At the DFT-PBEsol level, Pd₂Si (space group P6₃/mmc) (at 3 GPa) shows an atomic volume of 13.7 A^3/atom. In experiments on Pd2Si (P-62m) at ambient pressure, the volume is 13.94 Å³/atom (diffraction).